Calculated properties

crystal  space group  method  result  measured
Ce15B8N25  R-3c, No. 167  DFT-HSE06  Ce spin moment 0.93 μ_B  -
NaCeP2Se6  P21/c  DFT-HSE06  Ce spin moment 1.00 μ_B  -
CeCu2Si2  I4/mmm, No. 139  rev-vdW-DF2  Ce spin moment 0.46 μ_B  ordered moment 0.1 μB (ThCr2Si2 type, for Ce, A-type, slight Si excess, spin-density wave, approximate)
CeRhIn5  P4/mmm, No. 123  rVV10  Ce spin moment 0.80 μ_B  ordered moment 0.59 μB (tetragonal HoCoGa5-type, single crystal, for Ce, neutron diffraction refinement)
Ce3Pd3Bi4  I-43d, No. 220  DFT-HSE06  Ce spin moment 1.01 μ_B  -
Ce3Al  P63/mmc, No. 194  revTPSS  Ce spin moment 0.24 μ_B  -
CeRu2Si2  I4/mmm, No. 139  vdW-DF2  Ce spin moment 0.87 μ_B  -
CeNiC2  Amm2  revPBE+D3  Ce spin moment 0.28 μ_B  ordered moment 0.25 μB (orthorhombic CeNiC2 type, for Ce, neutron diffraction)
cerium tritelluride (CeTe3)  Cmcm, No. 63  DFT-r2SCAN  Ce spin moment 0.95 μ_B  -
CeRu4P12  Im-3, No. 204  DFT-PBEsol  Ce spin moment 0.00 μ_B  -
CeMoO4Cl  Pc  BLYP  Ce spin moment 0.91 μ_B; Mo spin moment 0.03 μ_B  -
cerium hexaboride (CeB6)  Pm-3m, No. 221  rVV10  Ce spin moment 0.00 μ_B  ordered moment 0.7 μB (CaB6 type, for Ce, 1.3 K)
Ce3Ga3Ge2O10S3  P-62c, No. 190  rev-vdW-DF2  Ce spin moment 0.92 μ_B  -
tetragonal cerium dicarbide  I4/mmm, No. 139  PBE0  Ce spin moment 0.94 μ_B  ordered moment 1.74 μB (for Ce, 5 K, neutron powder diffraction)
CeN  Fm-3m  vdW-DF3-opt2  Ce spin moment 0.26 μ_B  -
cerium tetraboride (CeB4)  P4/mbm, No. 127  DFT-PBEsol  Ce spin moment 0.00 μ_B  -
cerium monosilicide (CeSi)  Pnma, No. 62  rVV10  Ce spin moment 0.72 μ_B  -
CeNi2Al3  P6/mmm, No. 191  rev-vdW-DF2  Ce spin moment 0.00 μ_B  -
cerium monosulfide (CeS)  Fm-3m, No. 225  revTPSS  Ce spin moment 0.00 μ_B  ordered moment 0.57 μB (for Ce)